Simulation summary

1. WN (space group P63/mmc): rev-vdW-DF2 volume per atom 10 Å³ per atom [experiment: WN (P-6m2): volume = 10.23 Å³/atom (diffraction)]
2. Ga2PSb (space group P-4m2, #115): PBE+D3(BJ) volume per atom 25 Å³ per atom
3. SrSi2 (space group P4132): PBE volume per atom 23 Å³ per atom [experiment: volume = 23.26 Å³/atom (diffraction)]
4. ZnMgO2 (space group P-4m2, #115), ε_biax = -0.5% in the (001) plane: PET-MAD-S 1.6 (machine-learned potential) volume per atom 12 Å³ per atom
5. low cristobalite (silicon(IV) oxide), -1.5% [001] uniaxial strain: non-SCC DFTB (tight binding) volume per atom 13 Å³ per atom [experiment: unstrained SiO2 (P41212): volume = 14.35 Å³/atom (diffraction)]
6. zincblende aluminium arsenide, ε_biax = -1.5% in the (001) plane: PBEsol volume per atom 23 Å³ per atom [experiment: unstrained AlAs (F-43m): volume = 22.67 Å³/atom (diffraction)]
7. ScKPBr (space group R3m, #160): r2SCAN volume per atom 27 Å³ per atom
8. ZrSnSi2O8 (space group P3m1, #156): rigid-ion Morse (force field) volume per atom 23 Å³ per atom